Simulation summary

Calculations on AsS₂ (space group P6₃/mmc) with PET-OMat-S (machine-learned potential) (remark: doubtful: it includes the strain energy of another functional's geometry) yield a formation energy from the elements of 0.34 eV per atom. With r²SCAN, we obtain for Sr₃RuO₆ (space group R3̄) a lattice parameter a of 9.832 angstrom, a c-axis length of 11.36 angstrom, a crystal density of 4.819 g/cm^3 and a mean NN distance of 2.096 angstrom. Calculations on ZrV3O6 (space group R-3) (on the lattice of ZrNb3O6) with r²SCAN yield a max. atomic spin moment m_s of 1.874 μ_B. With r²SCAN, we obtain for MgCdHg₂Se₄ (space group P3m1) (P3m1 site ordering, fraction of unlike pairs = 30%) (remark: doubtful: the gap is so narrow that the bands may be inverted) an effective mass of electrons of 0.04 m0. With HSEsol+SOC, we obtain for Ti₂Au₂AlIn (space group P4̄m2) a Debye characteristic temperature from elastic data of 321.9 K. With PBEsol, we obtain for V6C3B (space group R3) an electronic DOS in a window of about ±0.2 eV centered on the Fermi energy of 0.543 states/eV per atom. With optB88-vdW, we obtain for Co₂NiCuAl₄ (space group Pmm2) (remark: doubtful: it includes the strain energy of another functional's geometry) a formation energy from the elements of -0.53 eV per atom. Calculations on SnH₄ (tin(IV) hydride) (space group I4̄3m) with HSE06+D3 (remark: doubtful: two programs disagree under rev-vdW-DF2) yield a lattice parameter a of 5.612 angstrom. With SevenNet-0 (machine-learned potential), we obtain for IrNi₅ (space group Cmmm) a formation energy from the elements of 0.03 eV per atom. With PBEsol, we obtain for CaPdGe (space group P21/c) an electronic DOS in a window of about ±0.4 eV centered on the Fermi energy of 0.407 states/eV per atom, a Hill-averaged shear modulus G_H of 28.57 GPa, a Young's modulus E in the Hill approximation of 74.98 GPa, a Poisson's ratio (Voigt–Reuss–Hill average) of 0.312, a polycrystalline P-wave velocity of 4.154 km/s and a transverse elastic wave velocity in the polycrystal of 2.171 km/s. With MACE-MPA-0 (machine-learned potential), we obtain for Ga₇Sb₃As₄ (space group R3m) a formation energy from the elements of -0.24 eV per atom. Calculations on ZrAl2N (space group Cmmm) with r²SCAN yield a Debye characteristic temperature from elastic data of 539.7 K. With GW (G0W0 from PBEsol), we obtain for brannerite cadmium metavanadate a theoretical E_gap of 3.77 eV. Calculations on Rb₂CaSe₂O₈ (space group R3̄m) ((0001)-plane biaxial strain: -0.75%) with HSE06 yield an average volume per atom of 15.8 Å³ per atom. Calculations on ScNiGa (space group P-62m) (+3% uniaxial strain along [1-100], other dimensions held) with vdW-DF2 (remark: doubtful) yield an electronic DOS in a window of about ±0.2 eV centered on the Fermi energy of 0.773 states/eV per atom. With r2SCAN+SOC, we obtain for Ti₃Ru₃GeSi₂ (space group P6̄2m) an electronic DOS in a window of about ±0.2 eV centered on the Fermi energy of 0.535 states/eV per atom. With PET-MAD-S 1.6+D3(BJ) (machine-learned potential), we obtain for InGaAlTe3 (space group Cm) an average volume per atom of 32.3 Å³ per atom. Calculations on Pb₅MgSeTe₅ (space group P3m1) with GFN1-xTB (tight binding) (remark: without LO-TO splitting) yield an ω_max(Γ) of 210 cm⁻¹. With r2SCAN+rVV10, we obtain for Ti4PtS10 (space group C2/m) (+3% biaxial strain in the (001) plane) a lattice parameter a of 30.14 angstrom, a length of lattice vector b of 3.553 angstrom, a c-axis length of 5.612 angstrom, a crystal density of 3.908 g/cm^3, a mean NN distance of 2.415 angstrom and a shortest Ti–neighbor distance in the first coordination shell of 2.408 angstrom. With PBEsol, we obtain for CdRuNi₂C (space group P4/mmm) (uniaxially strained by +4.5% along [100]) an electronic DOS in a window of about ±0.2 eV centered on the Fermi energy of 0.467 states/eV per atom, an E_strained − E_unstrained of 17.66 meV/atom and an applied uniaxial stress (σ > 0 for tension) of 10.20 GPa. Calculations on CaTi2O4-type magnesium aluminium oxide with r²SCAN yield a Hill-averaged shear modulus G_H of 137.5 GPa, a Young's modulus E in the Hill approximation of 341.7 GPa, a Poisson's ratio (Voigt–Reuss–Hill average) of 0.243, a polycrystalline P-wave velocity of 10.09 km/s and a transverse elastic wave velocity in the polycrystal of 5.880 km/s. Measurements on MgAl2O4 (Fd-3m) find a Poisson's ratio of 0.27 (294 K, impulse excitation of vibration) and a transverse speed of sound of 5.5 km/s (300 K, isotropic average from single-crystal moduli). Measurements on MgAl2O4 (spinel, Fd-3m) find a shear modulus of 104 GPa (ceramic, hot-pressed, theoretically dense), a Young's modulus of 260 GPa (298 K) and a longitudinal speed of sound of 9.794 km/s (single crystal, 298 K, natural spinel disordered by heat treatment, isotropic average from single-crystal elastic constants, resonant ultrasound). Calculations on RhPd3 (space group Pmmm) with r²SCAN (remark: doubtful) yield a magnetization M of 0.66 μ_B/atom. Calculations on Zr₂Nb₂CN (space group P3m1) with PET-OMAD-S (machine-learned potential) yield a C44 of 33.51 GPa, a Poisson's ratio (Voigt–Reuss–Hill average) of 0.343, a polycrystalline P-wave velocity of 5.708 km/s, a transverse elastic wave velocity in the polycrystal of 2.793 km/s and a Debye characteristic temperature from elastic data of 379.9 K. Calculations on C₂N₄O₄Te₃ (space group C2/c) (uniaxially strained by +2% along [100]) with rVV10 yield an average volume per atom of 17.5 Å³ per atom. With PBEsol, we obtain for SrMnSb (space group P4/nmm) (under an applied pressure of 4.5 GPa) a lattice parameter a of 4.406 angstrom, a c-axis length of 7.315 angstrom, a crystal density of 6.181 g/cm^3, a mean NN distance of 2.874 angstrom and a Sb-site bond length averaged over the 4 nearest neighbours of 2.693 angstrom. Calculations on W3Se4STe (space group Cm) (at 1 GPa) with r2SCAN+D3(BJ) yield an average volume per atom of 20.5 Å³ per atom. Calculations on TaW₅Mo₄ (space group P4/mmm) ((001)-plane biaxial strain: -1.5%) with r2SCAN-L (remark: doubtful) yield an electronic DOS in a window of about ±0.2 eV centered on the Fermi energy of 0.521 states/eV per atom. Calculations on CuTaF₆ (space group P4₂/mcm) with DD-r2SCANH yield a theoretical lowest direct band-gap energy E_dir of 4.508 eV. Calculations on La2MnIr2 (space group C2/m) with PET-OMat-S (machine-learned potential) yield a bulk elastic modulus of 91 GPa. With GFN1-xTB (tight binding), we obtain for GaAl₇P₂As₆ (space group Pm) ((100)-plane biaxial strain: -1%) an E_strained − E_unstrained of 1.439 meV/atom and an average in-plane normal stress (+ tensile, − compressive) of -1.077 GPa. Calculations on AlIn₂GaP₃Sb (space group Pm) with B3LYP yield a theoretical E_gap of 1.51 eV. Calculations on HfZrSi₂C₄ (space group P3m1) ((0001)-plane biaxial strain: +1.5%) with HSE06 yield a theoretical lowest direct band-gap energy E_dir of 1.641 eV and a median optical transition energy of 5.024 eV.